## 2H-SiC (P63mc), -1% uniaxial strain along [11-20]
SevenNet-l3i5 (machine-learned potential) results
volume: 10 Å³/atom
experimental value: unstrained SiC (P63mc): volume 10.34 Å³/atom (diffraction)